Computed values

| formula | space group | case | experiment | functional | remark | result |
|---|---|---|---|---|---|---|
| rhombohedral KNbO3 | R3m | - | - | PBEsol | - | lattice constant a 5.658 Å; unit-cell parameter c 6.949 Å |
| Hg3SSeTe | P3m1 | (11-20) surface, 8.9 Å film | - | Stillinger-Weber (force field) | - | E_surf 0.5 J/m² |
| Ni3Pd(1 0 0) surface | Pmmn | t_film = 8.4 Å | - | SevenNet-l3i5 (machine-learned potential) | - | E_surf 1.6 J/m² |
| lanthanum niobate (LaNbO4) | I41/a | (0 0 1) slab, t_film = 8.8 Å | - | MACE-MPA-0 (machine-learned potential) | - | E_surf 0.7 J/m² |
| L12 Pt3Zn(1 1 1) surface | Pm-3m | t_film = 8.9 Å | - | LDA (VWN) | - | DOS near EF (about ±0.2 eV) 0.915 states/eV per atom |
| Cu4S3O | - | sheet | - | MACE-MPA-0 (machine-learned potential) | - | formation energy from the elements -0.1 eV/atom |
| Ge4S2SeTe | Pm | - | - | PBE | - | hole eff. mass (directional harmonic avg.) 0.361 m0 |
| AlInB10As12 | Cm | - | - | HSE03 | - | calculated band gap 0.7 eV |
| In5GaAsSb5 | Cm | - | - | PET-OMat-S (machine-learned potential) | - | longitudinal wave velocity of the polycrystalline aggregate 3.466 km s⁻¹; S-wave velocity of the polycrystalline material 1.905 km s⁻¹; elastic-constant Debye temperature TD 194.8 K |
| potassium metal (K) | Im-3m | - | - | r2SCAN | - | DOS near EF (about ±0.2 eV) 0.702 states/eV per atom; average electron speed at the Fermi level 8.991 10⁵ m/s |
| WMoSe2S2 | P-6m2 | Cr replacing W, 1 of 4 replaced | WMoSe2S2 (alloy, P63/mmc): optical gap 1.74 eV (nanostructure, UV-Vis absorbance) | rev-vdW-DF2 | doubtful | calculated widest gap in the density of states around EF 0.492 eV; calculated energy gap between occupied and unoccupied states 0.492 eV |
| GeSi5(1 0 0) surface | Imm2 | 7.7 Å thick hydrogen-passivated film | - | MACE-MPA-0 (machine-learned potential) | - | surface energy γ relative to the bulk crystal and gas-phase H2 0.070 J/m² |
| Sn3PtSe8 | P2/m | - | - | r²SCAN+D3(BJ) | - | lattice constant a 6.568 Å; b-axis length 3.802 Å; unit-cell parameter c 12.03 Å |
| monoclinic NaOH | P21/m | (010) surface, 8.4 Å film | - | r2SCAN | - | calculated band gap 3.3 eV |
| aluminum monoxycarbide (Al2CO) | P-6m2 | (11-20) slab, t_film = 6.9 Å | - | r2SCAN | - | E_surf 1.4 J/m² |
| CdZnSeTe(11-20) surface | R3m | t_film = 8.6 Å | - | PBEsol | - | EA 4.0 eV |
| Al2PAs | P3m1 | Zn substituting for Al (site 3 of 6), 1 in 24 | - | r2SCAN | doubtful: the moment doesn't fit the electron count, so bands are partly filled on this k-mesh | net spin magnetic moment per cell 0.556 Bohr magnetons; maximum site-projected spin moment 0.065 Bohr magnetons |
| marcasite iron ditelluride | Pnnm | - | a = 5.26 Å (ε, oP6, on the paper's own axes) | PBE | - | lattice constant a 5.275 Å; b-axis length 6.279 Å; unit-cell parameter c 3.908 Å |
| GaP | R-3m | (0001) surface, 6.3 Å film | GaP (cubic, F-43m): electron affinity 3.8 eV | r²SCAN+D3(BJ) | - | EA 2.9 eV |
| BaAg2S2 | P-3m1 | - | volume 23.97 Å³/atom (diffraction) | PBE | - | atomic volume 25 Å3/atom |
| HZO (HfZrO4) | I41/a | (1 1 0) slab, t_film = 7.1 Å | - | TPSS | - | ionisation energy 5.8 eV |
| ruthenium metal (Ru) | - | film with its surfaces parallel to the (10-10) planes, ~9 Å thick | - | PBE | - | DOS near EF (about ±0.2 eV) 1.305 states/eV per atom |
| InAlO3(11-20) surface | R3c | t_film = 10.3 Å | - | PBE+D3 | - | ionisation energy 6.6 eV |
| cesium chloride (CsCl) | Cmmm | S replacing Cl, 25% S-doped, under -3% (110) epitaxial strain | - | r²SCAN+D3(BJ) | - | net spin magnetic moment per cell 1 Bohr magnetons; maximum site-projected spin moment 0.462 Bohr magnetons |